First-principles data

We ran r2SCAN on Rb2Ba2BiSb (P-4m2) and found that its volume is 50.6 Å3/atom.

We ran HSE06 on RbInO2 (R3m) (remark: doubtful) and found that its hole effective mass mh* harmonically averaged over directions is 1.747 m₀.

When MoCo (P4/mmm) (-2% biaxial strain in the (001) plane) is calculated with BEEF-vdW (remark: without LO-TO splitting), the highest phonon wavenumber at q = 0 (without LO–TO splitting) is 241 1/cm.

When manganese aluminum (Pm-3m) ((110) biaxial strain, ε = -0.8%) is calculated with PBEsol (remark: doubtful), the strain energy is 1.576 meV per atom.

When Zr2ZnIn (Pmmm) is calculated with PET-OMAD-S (machine-learned potential), the bulk modulus B0 is 100 GPa.

We ran r2SCAN on Mg2SSe (I-42d) and found that its lattice constant a is 5.807 angstrom, its c-axis lattice parameter is 11.59 angstrom, its ρ_calc is 2.714 g/cm3, its average nearest-neighbor distance is 2.487 angstrom and its average nearest-neighbor distance around Mg (CN = 4) is 2.514 angstrom.

We ran PBEsol on ZrNb2 (Cmcm) and found that its lowest ω_opt(Γ) (< 0 if imaginary) is 79.96 1/cm.

We ran HSE06 on LaSc2Si3 (P4/mmm) and found that its density of states within about 0.2 eV of the Fermi energy is 0.566 states/eV per atom.

When Bi2Pd (C2/m) is calculated with PBEsol+DMFT, the maximum dynamically screened moment of a d shell in the paramagnetic state is 0.019 Bohr magnetons, the maximum short-time (τ = 0) d-shell moment is 0.690 Bohr magnetons and the quasiparticle mass enhancement is 1.008.

We ran SG4 on Sc2TeSe (P-6m2) and found that its volume is 22.0 Å3/atom.

We ran mBEEF on InGa3PSb3 (P3m1) (ε_[1-100] = -3%, uniaxial) and found that its density of states within about 0.2 eV of the Fermi energy is 0.066 states/eV per atom.

When SrTl2P2 (P63/mmc) is calculated with PET-OMAD-S (machine-learned potential), the formation enthalpy is -0.37 eV atom⁻¹.

We ran PBEsol on HfV4W (F-43m) (remark: without LO-TO splitting) and found that its highest phonon wavenumber at q = 0 (without LO–TO splitting) is 363 1/cm.

When SrBaBr2 (R-3m) (using the SrCaBr2 cell parameters) is calculated with MACE-MPA-0 (machine-learned potential) (remark: without LO-TO splitting), the highest phonon wavenumber at q = 0 (without LO–TO splitting) is 145 1/cm.

In the lab, MgZn2O3 (alloy, P63mc) shows a band gap of 3.99 eV (film, optical transmission). We ran LDA on MgZn2O3 (P3m1) ((0001) biaxial strain, ε = +4.5%) and found that its calculated energy band gap is 1.08 eV.

We ran TASK on MgGePAs (I212121) and found that its hole effective mass mh* harmonically averaged over directions is 0.317 m₀.